r2SCAN0 run on PrPt [Pnma] finished: unit cell dimension a = 7.359 angstrom, lattice parameter b = 4.673 angstrom, cell parameter along the c axis = 5.708 angstrom
HSEsol run on monoclinic Ga₂O₃ (remark: of the electrons alone, at long wavelengths) finished: refractive index (RI) = 1.89, optical birefringence = 0.0352 [observed: refractive index 1.93]
revPBE+D3 run on La₂S₃ [Pnma] finished: atomic volume = 24.1 Å³ per atom [observed: volume 25.78 Å³/atom (diffraction)]
HSEsol, Reuss's bound, as under hydrostatic pressure run on BiMn2O5 [Pbam] finished: bulk elastic modulus = 149 GPa [observed: bulk modulus 138 GPa (synchrotron powder XRD in diamond anvil cell)]